Calculated properties

In experiments on BaSi (Cmcm), the volume is 30.97 Å³/atom (diffraction). barium monosilicide in No. 63 was studied in PBEsol, where its volume equals 30 Å³ per atom.
Within rev-vdW-DF2, Sn2CdPbSb4 in No. 82 (under biaxial strain of -0.8% in the (001) plane) is found to have a density of states within about 0.2 eV of the Fermi level of 0.420 states/eV per atom.
WNbTa4C3 in No. 156 was studied in r2SCAN+SOC, where its volume equals 14 Å³ per atom.
ordered Sc0.5In0.5WN3 in No. 6 was studied in HSEsol, where its calculated band gap equals 2.4 eV.
ordered In2SnSe0.5S0.5 in No. 82 was studied in BEEF-vdW, where its calculated band gap equals 0.0 eV.
TaNb4CN4 in No. 187 was studied in PBEsol, where its volume equals 11 Å³ per atom.
Within r2SCAN, ScLaNa2SeS3 in No. 6 is found to have a shortest distance from Se to its first shell of neighbours of 2.780 Å and a longest distance from Se to its first shell of neighbours of 3.017 Å.
Hf3Te2 in No. 139 (+3% uniaxial deformation along [100]) was studied in r2SCAN+D3(BJ), where its density of states within about 0.2 eV of the Fermi level equals 0.426 states/eV per atom, its energy relative to the unstrained cell equals 6.522 meV/atom and its uniaxial stress, positive in tension equals 3.088 GPa.